DFT results

With PBE, we obtain for trigonal ZrSnTe4 in P3m1, trigonal a density of states within about 0.2 eV of the Fermi level of 0.406 states/eV per atom. With MS2, we obtain for orthorhombic TiMoGe2Si2 in F222, orthorhombic (remark: doubtful: it includes the strain energy of another functional's geometry) an energy of formation of -0.3 eV per atom. Calculations on trigonal ordered GaSe0.25S0.75 in P3m1, trigonal (+1.6% biaxial (0001) strain at constant perpendicular cell length) with PBE+D3 yield a mean electron mass of 0.17 electron masses. With PW91, we obtain for NbP in P-6m2 a lowest optical phonon at the zone centre (negative if imaginary) of 320.3 cm⁻¹. With PBEsol, we obtain for Sn2GeSi in P-4m2 (+1% biaxial strain in the (001) plane) a lowest optical phonon at the zone centre (negative if imaginary) of 56.04 cm⁻¹. Calculations on tetragonal TaAg2 in I4/mmm, tetragonal (external pressure of 9 GPa) with optB88-vdW yield a density of states within about 0.2 eV of the Fermi level of 0.677 states/eV per atom and a mean Fermi velocity of 5.825 10⁵ m/s. Calculations on cubic AlCu in Pm-3m, cubic with PBE yield a volume of 13 Å³ per atom. In the lab, AlCu (C2/m) shows a volume of 14.03 Å³/atom (diffraction). Calculations on B1 BaTe with LDA yield a Poisson's ratio (Hill average) of 0.271, a longitudinal speed of sound in a polycrystal of 3.357 km/s, a transverse speed of sound in a polycrystal of 1.882 km/s and an elastic Debye temperature of 181.4 K. Calculations on orthorhombic SnPtS2Se2 in Imm2, orthorhombic with PBE yield a bulk modulus of 38 GPa. Calculations on C49 TiSi2 with vdW-DF yield a density of states within about 0.2 eV of the Fermi level of 0.284 states/eV per atom. With PBEsol, we obtain for a sheet of MoSeTe (+3% uniaxial strain along a shortest lattice vector) a lowest optical phonon at the zone centre (negative if imaginary) of 136.3 cm⁻¹. With LDA, we obtain for orthorhombic YSc3AlInN6 in Pmm2, orthorhombic (+1.6% [100] uniaxial strain) a mean electron mass of 0.35 electron masses. Calculations on monoclinic Li3PS2Se2 in P21, monoclinic with r2SCAN+SOC (remark: doubtful: it includes the strain energy of another functional's geometry) yield an energy of formation of -1.0 eV per atom. With MACE-MPA-0 (machine-learned potential), we obtain for monoclinic ordered Sn0.5Si0.5Se2 in C2, monoclinic (+1% biaxial (001) strain at constant perpendicular cell length) an energy relative to the unstrained cell of 0.819 meV/atom and a mean in-plane stress, positive in tension of 0.384 GPa. With rev-vdW-DF2, we obtain for trigonal GePbC2 in P3m1, trigonal a lowest optical phonon at the zone centre (negative if imaginary) of 51.47 cm⁻¹. With PBE+U, we obtain for ScVGe2O7 in Cmme a largest spin moment on one atom of 1.880 μB. With HSE06@PBE, we obtain for tetragonal ordered Mg0.5Cd0.25Zn0.25S in P4mm, tetragonal (external pressure of 4.5 GPa) a theoretical smallest direct gap of 2.459 eV. Calculations on monoclinic ordered Sn0.375Ge0.625 in Pm, monoclinic (external pressure of 2 GPa) with LDA yield a density of states within about 0.4 eV of the Fermi level of 0.085 states/eV per atom. Calculations on hexagonal FeCo9 in P-6m2, hexagonal (+1.5% [1-100] uniaxial strain) with PBE yield a volume of 11 Å³ per atom. With PBEsol, we obtain for A-site-ordered perovskite CaCu3Ti4O12 (biaxially strained by +1.5% in the (111) plane) a volume of 10 Å³ per atom. Experimentally, unstrained CaCu3Ti4O12 (Im-3) has a volume of 10.09 Å³/atom (diffraction). Calculations on rhombohedral Ti2Ru4PtAl3 in R3m, rhombohedral (-3% [0001] uniaxial strain) with PET-OMat-S (machine-learned potential) yield a volume of 14 Å³ per atom. With PBE, we obtain for a sheet of HfZrS2Se2 (+1% biaxial strain in its plane) an ionization potential of 5.9 eV. With MACE-MPA-0 (machine-learned potential), we obtain for orthorhombic EuZnSn in Immm, orthorhombic an energy of formation of -0.5 eV per atom. With PBE, we obtain for tetragonal K2ReF4Cl2 in P4/mmm, tetragonal a net moment of 0.4 μB per atom.